{"formula": "PbGe", "sg": "#216", "xc": "r2SCAN", "volume [Å³ per atom]": 32.0}
{"formula": "Co3Cu", "sg": "Cmmm", "xc": "PET-OMat-S (machine-learned potential)", "remark": "without LO-TO splitting", "highest zone-center phonon frequency [cm⁻¹]": 282}
{"formula": "LiGa3", "sg": "#221", "xc": "PET-MAD-S 1.6 (machine-learned potential)", "remark": "without LO-TO splitting", "highest zone-center phonon frequency [cm⁻¹]": 315}
{"formula": "ordered NbAs0.5P0.5", "sg": "#44", "case": "+0.5% (001) biaxial strain", "xc": "PBEsol", "remark": "doubtful", "density of states within about 0.2 eV of the Fermi level [states/eV per atom]": 0.183}
{"formula": "In2SbF", "case": "2D slab", "xc": "RPBE", "remark": "doubtful", "hole mass (harmonic mean over directions) [m_e]": 0.088}
{"formula": "Li2YBiS4", "sg": "C2/m", "xc": "PBEsol", "formation energy [eV per atom]": -1.34}
{"formula": "Pb2GaVO6", "sg": "#123", "case": "pressurized to 4 GPa", "xc": "PBE", "remark": "doubtful: the k-mesh, or the interpolation on it, may be too coarse", "density of states within about 0.2 eV of the Fermi level [states/eV per atom]": 0.046}
{"formula": "ReAg2Cl6", "sg": "R-3", "xc": "HSE06@PBE", "remark": "not the ground state", "largest spin moment on one atom [μB]": 2.166}
{"formula": "Sn3GeO8", "sg": "Cmmm", "case": "+2% uniaxial strain along [010]", "xc": "PBEsol", "mean electron effective mass [electron masses]": 0.18}
{"formula": "Ta3WC4", "sg": "Pmmm", "xc": "revTPSS", "remark": "doubtful: it includes the strain energy of another functional's geometry", "formation energy [eV per atom]": -0.51}
{"formula": "ordered Cd0.5Zn0.5Se", "sg": "#160", "case": "+1.5% (0001) biaxial strain", "xc": "SevenNet-l3i5 (machine-learned potential)", "volume [Å³ per atom]": 27.2}
{"formula": "Fe2PtNi5", "sg": "P4/mmm", "case": "+1% uniaxial strain along [001], other dimensions held", "xc": "PBE", "density of states within about 0.2 eV of the Fermi level [states/eV per atom]": 0.743, "spin polarisation near the Fermi level [%]": -59.92, "largest spin moment on one atom [μB]": 3.037}
{"formula": "tetragonal SrHfO3", "sg": "I4/mcm", "case": "-0.75% biaxial strain in the (001) plane", "xc": "PBEsol", "lattice constant a [Å]": 5.671, "lattice constant c [Å]": 8.302, "density [g/cm³]": 7.813, "mean distance to the nearest neighbour [Å]": 2.167, "shortest distance from Sr to its first shell of neighbours [Å]": 2.575, "longest distance from Sr to its first shell of neighbours [Å]": 2.836, "measured": "unstrained SrHfO3 (orthorhombic perovskite, Pnma): density = 7.6 g/cm³"}
{"formula": "Ag5CuSn2", "sg": "Pmm2", "case": "-3% uniaxial strain along [100]", "xc": "r2SCAN", "volume [Å³ per atom]": 18.0}
{"formula": "EuPdPtAs2", "sg": "#129", "case": "-1.5% (001) biaxial strain", "xc": "PBE", "strain normal to the (001) plane [%]": 1.992}
{"formula": "anatase-type zirconia", "case": "cell parameters taken from SnO2", "xc": "LDA", "remark": "without LO-TO splitting", "highest zone-center phonon frequency [cm⁻¹]": 670, "measured": "unstrained ZrO2 (monoclinic, P21/c): highest zone-centre phonon = 753 cm⁻¹ (powder, Raman spectroscopy)"}
{"formula": "TiCuAl", "sg": "#156", "xc": "PBE", "formation energy [eV per atom]": -0.07}
{"formula": "Cs2SrV4O12", "sg": "#123", "case": "under uniaxial strain of +1.5% in the [001] direction", "xc": "MACE-MPA-0+D3(BJ) (machine-learned potential)", "energy relative to the unstrained cell [meV/atom]": 0.813, "uniaxial stress, positive in tension [GPa]": 0.890}
{"formula": "FeVN2Cl2", "sg": "#187", "xc": "rev-vdW-DF2", "density [g/cm³]": 3.722, "mean distance to the nearest neighbour [Å]": 2.045, "lattice constant a [Å]": 3.172, "lattice constant c [Å]": 10.53, "mean distance from the Fe site to its 6 nearest neighbours [Å]": 2.415}
{"formula": "CdZnGa4O8", "sg": "#216", "xc": "rSCAN", "remark": "doubtful", "hole mass (harmonic mean over directions) [m_e]": 1.976}
{"formula": "GeSn2N4", "sg": "#122", "case": "pressurized to 4 GPa", "xc": "LDA", "calculated smallest direct gap [eV]": 1.000}
{"formula": "FePtB2", "sg": "#38", "case": "cell parameters taken from FeNiB2", "xc": "PBE", "density of states within about 0.2 eV of the Fermi level [states/eV per atom]": 0.437, "mean Fermi velocity [10⁵ m/s]": 3.347, "spin polarisation near the Fermi level [%]": -17.28, "largest spin moment on one atom [μB]": 0.824}
{"formula": "Ti2Pt2GeSi", "sg": "#115", "case": "+0.75% (001) biaxial strain", "xc": "PW91", "volume [Å³ per atom]": 17.7}
{"formula": "BiSbSeTe2", "sg": "#11", "case": "+2.4% (010) biaxial strain", "xc": "HSE06+D3(BJ)", "calculated smallest direct gap [eV]": 0.635}